First-principles data

When Ca2F3Cl in R3m is calculated with PBEsol, the static dielectric constant ε_0 is 7.4.
When a carbon-for-nitrogen substitution (next to 6 Ta) in hexagonal N5Ta2W3 in No. 187 (20% C-doped) is calculated with rev-vdW-DF2, the mean density of states in a window of roughly ±0.4 eV centred on E_F is 0.399 states/eV per atom.
When a (100)-oriented monoclinic NbReSi4 surface in No. 12 (7.9 Å thin film) is calculated with PBEsol, the E_vac − E_F is 4.83 eV.
We ran PBEsol+D3(BJ) on a (100)-oriented tetragonal GeO2 surface (6.7 Å thin film) and found that its electron affinity χ is 6.30 eV.
When monoclinic Al4As2GaInP4 in No. 5 is calculated with PBEsol, the E_form is -0.44 eV per atom.
When the (110) surface of Au2CuSn in P4mm (7.5 Å film) is calculated with PBEsol, the specific surface energy is 0.66 J m⁻².
We ran PBE on a (100)-oriented film of CoFe (approximately 8 Å thick, with Ru on the outermost Fe sites) and found that its maximum atom-resolved spin moment is 2.662 μ_B.
When cubic CdF2 is calculated with HSE06@PBE, the calculated minimum vertical band gap is 5.762 eV. When CdF2 (Fm-3m) is measured, the smallest direct gap is 8.4 eV.